Simulation summary

rSCAN gives AgIn3As2S2 [P-4m2] (at 4.5 GPa) a volume of 24.7 Å³/atom. r2SCAN+rVV10 gives Ba2LiAuAs2 [P-6m2] (+1% biaxial strain in the (10-10) plane) a volume of 27.3 Å³/atom. PBEsol gives Co4NiTa [F-43m, No. 216] a volume of 11.4 Å³/atom. HSE06 gives Cr3Si-type PtV3 (-1.5% uniaxial strain along [110]) a volume of 13.4 Å³/atom. In the lab, unstrained PtV3 (Pm-3n) shows a volume of 13.89 Å³/atom (diffraction). MACE-MPA-0 (machine-learned potential) gives Au3Pt2 [R-3m, No. 166] (+2% biaxial strain in the (0001) plane) a volume of 17.2 Å³/atom. PBEsol predicts that AlCuSSe [Cm, No. 8] has a volume of 19.8 Å³/atom. r²SCAN predicts that ScGa2AlN4 [Pmm2] has a volume of 11.9 Å³/atom. HSE12s predicts that Ti3Pd5 [P4/mmm] (+1.6% biaxial strain in the (110) plane) has a volume of 15.5 Å³/atom. Stillinger-Weber (force field) predicts that 4H-SZn (+1.6% uniaxial strain along [0001]) has a volume of 19.9 Å³/atom. As measured, unstrained SZn (4-layer polytype, P63mc) has a volume of 19.81 Å³/atom (diffraction). r2SCAN+D3(BJ)-ATM gives NaAl2BiO6 [R3] a volume of 10.3 Å³/atom. LDA predicts that zinc-blende CSn has a volume of 15.5 Å³/atom. PBE0-1/3 gives ordered Cs0.5Rb1.5TlAgTe2 [Pm, No. 6] a volume of 39.5 Å³/atom. r2SCAN+rVV10 predicts that MoNbTiZn [P4mm, No. 99] (-3% uniaxial strain along [001]) has a volume of 15.6 Å³/atom. PBEsol gives CoNbSi [F-43m, No. 216] (+3% uniaxial strain along [111]) a volume of 14.6 Å³/atom. HSE06 predicts that Mg2Sc2MoWO8 [C2/m] (+1.5% uniaxial strain along [010]) (remark: not the ground state) has a volume of 11.7 Å³/atom. LDA gives As2GaIn5P4 [C2, No. 5] a volume of 24.8 Å³/atom. HSE06 gives chalcopyrite CuGaSe2 a volume of 22.2 Å³/atom. Experiment gives it a volume of 21.76 Å³/atom (293 K, diffraction). PBEsol predicts that Pt2ScSi2 [C2/m, No. 12] has a volume of 16.3 Å³/atom. r²SCAN predicts that AgBa2Pd2 [C2/m, No. 12] has a volume of 26.8 Å³/atom. HISS predicts that Ba2AuCuAl6 [R-3m] has a volume of 23.4 Å³/atom. HSE06 gives AuCdNiSr [R3m, No. 160] a volume of 23.8 Å³/atom. PET-MAD-S 1.6+D3(BJ) (machine-learned potential) gives ordered K2Si0.5Ge0.5P2 [I222, No. 23] (-1% uniaxial strain along [001]) a volume of 26.9 Å³/atom. rVV10 predicts that Bi2S3 [P21/c] (remark: doubtful: it relaxed to a cell whose proportions differ from the given one's by over 8%) has a volume of 26.4 Å³/atom. Experimentally, Bi2S3 (Pnma) has a volume of 25.36 Å³/atom (diffraction). MACE-MPA-0+D3(BJ) (machine-learned potential) predicts that CuNbO3 [C2/m, No. 12] (+2% biaxial strain in the (001) plane) has a volume of 14.2 Å³/atom. Measurements on unstrained CuNbO3 (C2/m) find a volume of 13.54 Å³/atom (diffraction).